DFT results

YAu2Ge2 (I4/mmm), at 3 GPa | r²SCAN | electronic density of states near the Fermi level (within about 0.2 eV) 0.230 states/eV per atom
La2ScGe2 (Immm) | r2SCAN+SOC | electronic density of states near the Fermi level (within about 0.2 eV) 0.863 states/eV per atom
RuAl (P2/m), on the lattice of AgAl | r²SCAN | electronic density of states near the Fermi level (within about 0.2 eV) 0.961 states/eV per atom | direction-averaged Drude plasma frequency 3.541 eV | ρ<sub>0λ</sub> averaged over transport directions 12.52 10⁻¹⁶ Ω m²
LaAu (Cmcm, orthorhombic), same cell size and shape as LaNi | HSE06 | electronic density of states near the Fermi level (within about 0.2 eV) 0.488 states/eV per atom | average band velocity magnitude at E<sub>F</sub> 5.811 10⁵ m/s
CoBiTe (Pmn21) | PBEsol | electronic density of states near the Fermi level (within about 0.2 eV) 0.455 states/eV per atom | VRH shear modulus G 56.80 GPa | Hill Young's modulus E<sub>H</sub> 143.0 GPa | Poisson's ratio (Hill) 0.259 | polycrystalline longitudinal elastic wave velocity v<sub>l</sub> 4.146 km/s | polycrystalline transverse sound velocity 2.366 km/s
ZnAu<sub>2</sub>Al (P6<sub>3</sub>/mmc, hexagonal) | HISS+SOC | electronic density of states near the Fermi level (within about 0.2 eV) 0.170 states/eV per atom
NiSi2 (I4/mcm) | WC | electronic density of states near the Fermi level (within about 0.2 eV) 0.309 states/eV per atom
TiB (I41/amd) | r²SCAN | electronic density of states near the Fermi level (within about 0.2 eV) 0.477 states/eV per atom
Sc<sub>2</sub>NiAl (P4/mmm, tetragonal) | LAK | electronic density of states near the Fermi level (within about 0.2 eV) 0.534 states/eV per atom | average band velocity magnitude at E<sub>F</sub> 3.729 10⁵ m/s
Ti2Cu4Ni2B (I4/mmm) | PBEsol | electronic density of states near the Fermi level (within about 0.2 eV) 1.147 states/eV per atom
Ti<sub>2</sub>Mo<sub>2</sub>Cu (I4/mmm, tetragonal) | HSEsol | electronic density of states near the Fermi level (within about 0.2 eV) 0.734 states/eV per atom
HfZrGeN (P-6m2) | LDA | electronic density of states near the Fermi level (within about 0.2 eV) 0.390 states/eV per atom
TaHfMoS<sub>6</sub> (P3m1, trigonal), same cell size and shape as TaTiMoS<sub>6</sub> | PBEsol | electronic density of states near the Fermi level (within about 0.2 eV) 0.349 states/eV per atom
D022 NbAl<sub>3</sub>, -2.4% (110) biaxial strain | SCAN+rVV10 | electronic density of states near the Fermi level (within about 0.2 eV) 0.136 states/eV per atom | total energy per atom referenced to zero strain 20.72 meV/atom | mean biaxial stress (tension positive) -9.157 GPa
MgPt<sub>2</sub>Ga (I4/mmm, tetragonal) | HISS | electronic density of states near the Fermi level (within about 0.2 eV) 0.160 states/eV per atom | average band velocity magnitude at E<sub>F</sub> 13.91 10⁵ m/s
infinite-layer SrCuO<sub>2</sub>, +3.6% uniaxial deformation along [110], cell otherwise fixed | PBEsol | electronic density of states near the Fermi level (within about 0.2 eV) 0.190 states/eV per atom | average band velocity magnitude at E<sub>F</sub> 6.476 10⁵ m/s | direction-averaged Drude plasma frequency 4.015 eV | ρ<sub>0λ</sub> averaged over transport directions 20.49 10⁻¹⁶ Ω m² | total energy per atom referenced to zero strain 14.63 meV/atom | uniaxial tensile stress (negative in compression) 9.783 GPa
ScPdCuSn (F-43m, cubic) | BLYP | electronic density of states near the Fermi level (within about 0.2 eV) 0.414 states/eV per atom | average band velocity magnitude at E<sub>F</sub> 5.401 10⁵ m/s | VRH shear modulus G 17.21 GPa | Hill Young's modulus E<sub>H</sub> 48.63 GPa | second-order elastic constant C<sub>11</sub> 97.99 GPa | second-order elastic constant C<sub>12</sub> 90.19 GPa
MgCu2SbS4 (I-42m) | r2SCAN+SOC | electronic density of states near the Fermi level (within about 0.2 eV) 0.406 states/eV per atom
Ni3Sn (P63/mmc) | SOGGA | electronic density of states near the Fermi level (within about 0.2 eV) 0.589 states/eV per atom | ΔE relative to Pm-3m 0.00 meV/atom
TiV<sub>2</sub>MoS<sub>6</sub> (R3, rhombohedral) | r²SCAN | electronic density of states near the Fermi level (within about 0.2 eV) 0.704 states/eV per atom
SrNi<sub>2</sub>As<sub>2</sub> (I4/mmm, tetragonal), +3% (100) biaxial strain | HSE06 | electronic density of states near the Fermi level (within about 0.2 eV) 0.391 states/eV per atom | total energy per atom referenced to zero strain 14.98 meV/atom | mean biaxial stress (tension positive) 4.260 GPa
MnGe (P6/mmm, hexagonal), same cell size and shape as MnSn | HISS | electronic density of states near the Fermi level (within about 0.2 eV) 0.338 states/eV per atom | degree of spin polarisation around E<sub>F</sub> 8.68 % | largest on-site spin moment 4.526 μ_B; vs lab value: unstrained MnGe (B20 cubic, P213): ordered moment 1.83 μB (for Mn, 10 K, neutron powder diffraction)
SnSi4GeC4 (Cm) | r2SCAN+SOC | electronic density of states near the Fermi level (within about 0.2 eV) 0.079 states/eV per atom
Si (P-62m, hexagonal) | LAK | electronic density of states near the Fermi level (within about 0.2 eV) 0.410 states/eV per atom
Ti<sub>3</sub>Zn<sub>2</sub>Ga (P4/mmm, tetragonal), +1.5% biaxial strain in (001), no Poisson relaxation | HISS | electronic density of states near the Fermi level (within about 0.2 eV) 0.611 states/eV per atom | total energy per atom referenced to zero strain 6.078 meV/atom | mean biaxial stress (tension positive) 3.886 GPa
IrRhZnGa (F-43m), -3% biaxial strain in the (110) plane | HSE06 | electronic density of states near the Fermi level (within about 0.2 eV) 0.186 states/eV per atom | average band velocity magnitude at E<sub>F</sub> 11.83 10⁵ m/s | total energy per atom referenced to zero strain 35.54 meV/atom | mean biaxial stress (tension positive) -15.08 GPa
Sr3ZnIn2 (P4/mmm) | HSE06 | electronic density of states near the Fermi level (within about 0.2 eV) 0.495 states/eV per atom
cubic Laves phase NbCo<sub>2</sub>, ε_[111] = +2%, uniaxial | PBEsol | electronic density of states near the Fermi level (within about 0.2 eV) 1.588 states/eV per atom | total energy per atom referenced to zero strain 5.541 meV/atom | uniaxial tensile stress (negative in compression) 6.997 GPa
Ba<sub>2</sub>Ir<sub>2</sub>Zn (R-3m, rhombohedral) | r²SCAN | electronic density of states near the Fermi level (within about 0.2 eV) 0.631 states/eV per atom
V2Ni (P-3m1) | v2-sregTM | electronic density of states near the Fermi level (within about 0.2 eV) 1.481 states/eV per atom
Au<sub>6</sub>Ag (P4/mmm, tetragonal) | LDA (VWN) | electronic density of states near the Fermi level (within about 0.2 eV) 0.247 states/eV per atom
LuCo2Ge2 (I4/mmm), -3% uniaxial strain along [001] | MS-B86bl | electronic density of states near the Fermi level (within about 0.2 eV) 0.544 states/eV per atom